{"compound": "GeSi3O8", "space_group": "Cmmm, #65", "system": "under biaxial strain of +0.8% in the (001) plane", "method": "rigid-ion Morse (force field)", "V/N [Å³/atom]": 8.7}
{"compound": "FePdPt2", "space_group": "Pmmm", "system": "+2.25% shear strain between [010] and [100]", "method": "DFT (PBEsol)", "electronic DOS in a window of about ±0.4 eV centered on the Fermi energy [states/eV per atom]": 1.006, "maximum atom-resolved spin moment [Bohr magnetons]": 3.221, "E(ε) − E(0) [meV/atom]": 2.696, "shear stress σs [GPa]": 2.723}
{"compound": "HgZn5SeTe5", "space_group": "P3m1, #156", "method": "PET-MAD-S 1.6 (machine-learned potential)", "remark": "without LO-TO splitting", "maximum zone-center phonon frequency (no LO-TO splitting) [cm⁻¹]": 216}
{"compound": "V6Pt7Ga16", "space_group": "Fm-3m, #225", "method": "DFT (PBE)", "unit cell dimension a [Å]": 12.37}
{"compound": "zinc-blende GaN", "space_group": "F-43m", "method": "WC", "V/N [Å³/atom]": 11.4, "observed": "GaN (P63mc): volume = 11.52 Å³/atom (diffraction)"}
{"compound": "CdI2-type SiS2", "method": "r2SCAN meta-GGA", "theoretical minimum direct band gap [eV]": 2.290}
{"compound": "SnSi4C5", "space_group": "P3m1, #156", "method": "PET-OMat-S (machine-learned potential)", "V/N [Å³/atom]": 11.6}
{"compound": "Sr2ZrNbO6", "space_group": "P4/mmm, #123", "system": "cell parameters taken from Sr2ZrVO6", "method": "r2SCAN meta-GGA", "Fermi-level density of states [states/eV per atom]": 0.232}